r2SCAN run on Cu9Ag (P4/m) finished: lattice constant a = 5.777 Å, lattice constant c = 3.609 Å
r2SCAN run on Ba2LaTaO6 (R-3), Y substituting for Ba, 25% Y finished: lattice constant a = 6.122 Å, lattice constant c = 14.52 Å, mean distance from the doped site to its 3 nearest neighbours = 2.315 Å, change in volume per atom = -2.991 %
HSE06 run on α-beryllia, Zn(Be), 1 out of 36 finished: lattice constant a = 2.703 Å, lattice constant c = 4.386 Å, mean distance from the doped site to its 4 nearest neighbours = 1.875 Å, change in volume per atom = 1.882 %
r2SCAN run on divanadium nitride (P4_2/mnm) finished: lattice constant a = 4.713 Å, lattice constant c = 2.864 Å, density = 6.049 g/cm³, mean distance to the nearest neighbour = 1.951 Å, mean distance from V to its 3 nearest neighbours = 1.977 Å [expt.: V2N (P-31m): density = 5.99 g/cm³ (specific gravity)]
r2SCAN run on Cu2ZnSnSe4 (I-42m), Re substituting for Sn, 1 in 5 finished: lattice constant a = 5.670 Å, lattice constant c = 11.35 Å, mean distance from the doped site to its 4 nearest neighbours = 2.391 Å, change in volume per atom = -1.368 %
r2SCAN run on La2HfO5 (Cmcm) finished: lattice constant a = 4.194 Å, lattice constant b = 12.03 Å, lattice constant c = 11.14 Å
HSE06 run on FeMgCs2C6N6 (Fm-3m) finished: lattice constant a = 10.43 Å
r2SCAN run on silver orthosilicate (P4_2/n) finished: lattice constant a = 7.416 Å, lattice constant c = 4.757 Å [expt.: a = 7.317, c = 4.96 Å (diffraction)]
r2SCAN run on W3V2Ta (P4/mmm) finished: lattice constant a = 3.123 Å, lattice constant c = 9.376 Å
PBEsol run on cubic Laves phase Ir2Pu, Zr(Pu), 1 out of 8 finished: lattice constant a = 7.462 Å, mean distance from the doped site to its 16 nearest neighbours = 3.114 Å, change in volume per atom = -0.661 %
r2SCAN run on NbAu2 (P6/mmm), Co substituting for Au, 1 in 18 finished: lattice constant a = 4.629 Å, lattice constant c = 2.740 Å, mean distance from the doped site to its 11 nearest neighbours = 2.789 Å, change in volume per atom = -1.522 %
r2SCAN run on mercuric telluride (F-43m), As(Te), 1 out of 16 finished: lattice constant a = 6.535 Å, mean distance from the doped site to its 4 nearest neighbours = 2.576 Å, change in volume per atom = -1.715 %
r2SCAN+D3(BJ) run on ordered PtS1.5Se0.5 (Pm) finished: lattice constant a = 5.145 Å, lattice constant b = 3.592 Å, lattice constant c = 6.224 Å, density = 8.159 g/cm³, mean distance to the nearest neighbour = 2.404 Å, mean distance from Se to its 3 nearest neighbours = 2.488 Å
r2SCAN run on LaPt4CuGa2 (R-3m), Zn substituting for Ga, 12.5% Zn finished: lattice constant a = 4.254 Å, lattice constant c = 26.68 Å, mean distance from the doped site to its 7 nearest neighbours = 2.625 Å, change in volume per atom = -0.127 %
r2SCAN run on Ti3GeN2 (P6_3/mmc), C(N), 1 out of 16 finished: lattice constant a = 3.005 Å, lattice constant c = 17.86 Å, mean distance from the doped site to its 6 nearest neighbours = 2.107 Å, change in volume per atom = 0.327 %
r2SCAN run on NiPt3Fe4 (P4/mmm), Cu(Pt) (site 2 of 2), x_Cu = 16.7% (remark: doubtful: the k-mesh, or the interpolation on it, may be too coarse) finished: lattice constant a = 2.662 Å, lattice constant c = 14.72 Å